Task: estimate the r²SCAN result for MgZr (P-3m1).
Answer: ab-plane electron-phonon resistivity at 300 K 44.83 μΩ·cm, c-axis electron-phonon resistivity at 300 K 57.51 μΩ·cm, λep 0.607 and electron mean free path at 300 K 6.342 nm

Task: estimate the PBEsol0 result for manganese pyroarsenate (C2/m) (remark: not the ground state).
Answer: maximum site-projected spin moment 4.592 Bohr magnetons

Q: What does r²SCAN0 give for CGeSi2 (I-42d) (-1.5% biaxial strain in the (001) plane)?
A: The calculated minimum direct band gap is 2.101 eV.

Task: estimate the GGA-PBEsol result for Ga3HgTi4 (I4/mmm) (on the lattice of Ti4Cu3Hg) (remark: without LO-TO splitting).
Answer: highest phonon wavenumber at q = 0 (without LO–TO splitting) 346 cm-1

Experimentally, As2O3 (P21/c) has a volume of 15.41 Å³/atom (diffraction).
Task: estimate the r²SCAN+D3(BJ) result for arsenic trioxide (R3m).
Answer: V/N 17.9 Å³/atom

Q: What does MACE-MPA-0 (machine-learned potential) give for Hg3SSe2 (Cc)?
A: The formation energy is -0.19 eV/atom.

Q: What does r²SCAN give for zirconium monosulfide (Cmcm)?
A: The density is 5.776 g/cc, the ⟨dNN⟩ is 2.642 Å, the unit-cell parameter a is 3.405 Å, the lattice parameter b is 5.895 Å, the c-axis length is 7.065 Å and the mean interatomic distance between sulfur and its 6 nearest neighbouring atoms is 2.642 Å.

Task: estimate the GGA-PBEsol result for Al2Co3Fe (P4/mmm).
Answer: V/N 11.2 Å³/atom

Q: What does r²SCAN give for HfRuVSi2 (I-4m2) (remark: doubtful)?
A: The isotropic shear modulus μ (Hill approximation) is 38.91 GPa, the VRH-averaged elastic modulus E is 108.9 GPa, the elastic constant C11 is 232.1 GPa, the elastic constant C12 is 142.2 GPa, the elastic constant C13 is 148.7 GPa and the elastic constant C33 is 307.3 GPa.

Q: What does r²SCAN+D3(BJ)-ATM give for SrAgSCl (P4/nmm) (-2.4% uniaxial strain along [001])?
A: The lowest zone-center optical phonon frequency (negative if imaginary) is 38.56 cm-1, the ⟨ε∞⟩ is 5.144 and the isotropically averaged refractive index n(λ → ∞) is 2.268.

Q: What does GGA-PBEsol give for Al5LaY4 (P4/mmm)?
A: The elastic constant C33 is 85.52 GPa, the elastic constant C44 is 66.21 GPa, the Voigt-Reuss-Hill Poisson ratio ν_VRH is 0.255, the longitudinal sound velocity vl (polycrystalline) is 5.081 km s⁻¹, the isotropic aggregate VS is 2.915 km s⁻¹ and the Debye temperature from elastic constants is 337.2 K.

Experimentally, CsCu3O2 (P-3m1) has a volume of 21.65 Å³/atom (diffraction).
Task: estimate the r²SCAN result for CsCu3O2 (P-3m1).
Answer: V/N 21.0 Å³/atom

Q: What does r²SCAN+SOC give for BiCd2ClI2Mg (Pm)?
A: The V/N is 39.3 Å³/atom.

Q: What does rSCAN give for GaAlPAs (R3m) (-3% uniaxial strain along [0001], other dimensions held)?
A: The E(ε) − E(0) is 10.66 meV atom⁻¹ and the uniaxial stress (tension positive) is -5.321 GPa.

Task: estimate the GGA-PBEsol result for Al4Ni3Ru (P4/mmm).
Answer: DOS near EF (about ±0.2 eV) 0.503 states/eV per atom, isotropic shear modulus μ (Hill approximation) 78.80 GPa, VRH-averaged elastic modulus E 206.5 GPa, elastic constant C11 243.2 GPa, elastic constant C12 138.4 GPa and elastic constant C13 161.0 GPa

Task: estimate the HSE06+D3 result for BrClHfS2 (P1).
Answer: density 4.671 g/cc, ⟨dNN⟩ 2.372 Å, unit-cell parameter a 6.517 Å, lattice parameter b 6.757 Å, c-axis length 7.308 Å and mean interatomic distance between bromine and its 2 nearest neighbouring atoms 2.715 Å

Task: estimate the HSE result for AuCu4Sn3 (Pmm2).
Answer: formation energy 0.05 eV/atom

Task: estimate the HSE result for As2In4NP (P3m1).
Answer: formation energy -0.06 eV/atom

Task: estimate the r²SCAN+D3(BJ) result for Ga2TeSe (Pm) (remark: doubtful).
Answer: conduction-band effective mass 0.28 m0

Task: estimate the GGA-PBEsol result for BeHgTe3Zn (P3m1) (remark: doubtful).
Answer: ⟨ε∞⟩ 10.46, average lattice thermal conductivity at 300 K 2.588 W/(m K), in-plane (⊥ c) lattice thermal conductivity at 300 K 3.105 W/(m K), lattice contribution to the c-axis thermal conductivity at 300 K 1.555 W/(m K), direction-averaged lattice contribution to the thermal conductivity at 300 K with every element isotopically pure 2.673 W/(m K) and isotropically averaged refractive index n(λ → ∞) 3.234

Q: What does GGA-PBEsol give for O8Zn6Zr (Fm-3m)?
A: The elastic constant C44 is 70.07 GPa, the Voigt-Reuss-Hill Poisson ratio ν_VRH is 0.336, the longitudinal sound velocity vl (polycrystalline) is 5.922 km s⁻¹, the isotropic aggregate VS is 2.942 km s⁻¹ and the Debye temperature from elastic constants is 445.9 K.

Task: estimate the GGA-PBEsol result for Li3NaO6Sn2 (P1).
Answer: incompressibility 66 GPa

Q: What does TPSS give for TeO3 (R-3c)?
A: The calculated minimum direct band gap is 1.637 eV.

Task: estimate the HSE result for NbReSe2Te2 (P3m1).
Answer: DOS near EF (about ±0.2 eV) 0.363 states/eV per atom, spin polarization near EF -2.90 % and maximum site-projected spin moment 0.792 Bohr magnetons

Q: What does PET-MAD-S 1.6+D3(BJ) (machine-learned potential) give for beryllium oxide (I4/m) (+3% biaxial strain in the (001) plane)?
A: The E(ε) − E(0) is 17.08 meV atom⁻¹ and the direction-averaged in-plane stress σip (positive for tension) is 11.16 GPa.

Q: What does DFT-LDA give for wurtsalt N2ZnZr (P3m1) (+3% biaxial strain in the (0001) plane)?
A: The V/N is 12.3 Å³/atom.

Task: estimate the r²SCAN result for AgCLa2 (R-3m) (on the lattice of Y2AgC).
Answer: (ρλ)_ab 12.67 10⁻¹⁶ Ω m² and ρ0λ along c 47.77 10⁻¹⁶ Ω m²

Q: What does HSE give for CdGeSe4Zn (I-4) (-2.4% uniaxial strain along [100])?
A: The calculated minimum direct band gap is 1.824 eV.

Q: What does r²SCAN give for TaV (P4/mmm) (3 + 3 superlattice)?
A: The intrinsic resistivity at 300 K is 31.9 μΩ·cm.

Task: estimate the GGA-PBEsol result for IrAgCu2 (P4/mmm) (at 2.5 GPa) (remark: without LO-TO splitting).
Answer: highest phonon wavenumber at q = 0 (without LO–TO splitting) 238 cm-1

Q: What does HSE give for Cs2HfBr2I4 (C2/m)?
A: The formation energy is -1.63 eV/atom.

Task: estimate the rVV10 result for Mo3S3Se2Te (P3m1) (+0.8% uniaxial strain along [1-100]).
Answer: V/N 20.7 Å³/atom